DFT results

Crystal, Space group, System, Method, Remark, Result, expt.
TaK2SbO6, "Fm-3m, No. 225", -, r2SCAN, doubtful, directionally averaged hole effective mass (harmonic mean) 1.356 m0, -
NiCoHf2Si2, "R3m, No. 160", +1% axial strain along [0001] at fixed cross-section, revTPSS, -, electronic density of states near the Fermi level (within about 0.2 eV) 1.039 states/eV per atom; DOS spin polarization near EF -36.47 %; maximum spin magnetic moment on a single atom 0.474 μ_B, -
Zr2CuLaO6, "P4/mmm, No. 123", -, PBE, -, G_VRH 46.38 GPa; aggregate Young's modulus Y (VRH) 126.8 GPa; C11 284.4 GPa; C12 64.71 GPa; C13 112.8 GPa, -
AlGa2BP4, "R3m, No. 160", -, PBEsol, -, calculated bandgap 0.8 eV, -
InGa2P3, I-4m2, -, rev-vdW-DF2, -, calculated bandgap 0.8 eV, -
CoFeNi, P3m1, -, PBEsol, -, cell volume per atom 11 Å^3/atom, -
CuAl, "P4/mmm, No. 123", -, LDA, -, "ρλ perpendicular to the c-axis 9.910 10⁻¹⁶ Ω m²; bulk resistivity × MFP, c direction 6.959 10⁻¹⁶ Ω m²", -
NiO, -, "free-standing 2D crystal, both in-plane lattice constants changed by -1%", HSE06, "doubtful: the cells may be in different spin or electronic states, so their differences needn't come from the stated change", maximum spin magnetic moment on a single atom 0.000 μ_B, -
Zr2HfN3, "P-3m1, No. 164", -, PET-OMAD-S (machine-learned potential), without LO-TO splitting, maximum zone-center phonon frequency (no LO-TO splitting) 551 cm-1, -
SbNbH8, "C2/m, No. 12", -, PBE, -, electronic density of states near the Fermi level (within about 0.2 eV) 0.201 states/eV per atom, -
SnSi4Ge5, "R3m, No. 160", -2.25% (0001) biaxial strain, GFN1-xTB (tight binding), -, electronic density of states near the Fermi level (within about 0.2 eV) 0.090 states/eV per atom; energy relative to the unstrained structure 11.24 meV/atom; mean in-plane stress σ∥ (positive = tensile) -3.227 GPa, -
NbSnTiS6, "Cm, No. 8", -, PBE+D3(BJ), doubtful, electronic density of states near the Fermi level (within about 0.2 eV) 0.296 states/eV per atom, -
2H-GaCuO2, -, -0.5% (11-20) biaxial strain, PET-OMAD-S (machine-learned potential), -, cell volume per atom 11 Å^3/atom, unstrained GaCuO2 (R-3m): volume 11.32 Å³/atom (diffraction)
K3CsCl4, "Pm-3m, No. 221", +1.6% (001) biaxial strain, CHGNet 0.3.0 (machine-learned potential), -, softest optical mode frequency at q = 0 (negative if unstable) 26.93 cm-1, -
ThCr2Si2-type Co2LaP2, -, ferromagnetic, WC, -, electronic density of states near the Fermi level (within about 0.4 eV) 0.776 states/eV per atom; DOS spin polarization near EF 17.84 %; maximum spin magnetic moment on a single atom 0.398 μ_B, "Co2LaP2 (I4/mmm): ordered moment 0.46 μB (single crystal, for Co, 2 K, spontaneous magnetisation per Co)"
AlCoLa2O6, "P4/mmm, No. 123", at a pressure of 5 GPa, MACE-MPA-0 (machine-learned potential), -, cell volume per atom 11 Å^3/atom, -
AlGa2In3P6, "Cm, No. 8", +0.75% (001) biaxial strain, HSE06@PBE, -, calculated min. direct gap 1.909 eV, -
RhSi, P21/c, -2.25% biaxial strain in the (001) plane, PBE, -, cell volume per atom 13 Å^3/atom, unstrained RhSi (P21/c): volume 13.04 Å³/atom (diffraction)
SnSi3, "P-4m2, No. 115", -, LDA, without LO-TO splitting, maximum zone-center phonon frequency (no LO-TO splitting) 460 cm-1, -
Ta2TiC3, Immm, -, PET-OMAD-S (machine-learned potential), -, formation energy per atom -0.8 eV atom⁻¹, -
PdNi7Ge4Si4, Pm, +0.8% uniaxial strain along [001], BLYP, -, electronic density of states near the Fermi level (within about 0.4 eV) 0.309 states/eV per atom, -
Mo4SSe7, "P3m1, No. 156", +0.8% (0001) biaxial strain, HSE06@PBE, -, calculated bandgap 1.0 eV, -
Cd2Zn2S3Se, P3m1, -, LDA, -, me* 0.10 m0, -
AuSb2, Fm-3m, on the lattice of AuGa2, PBE, -, calculated bandgap 0.0 eV, "unstrained AuSb2 (Pa-3): band gap 0 eV (a metal, no gap)"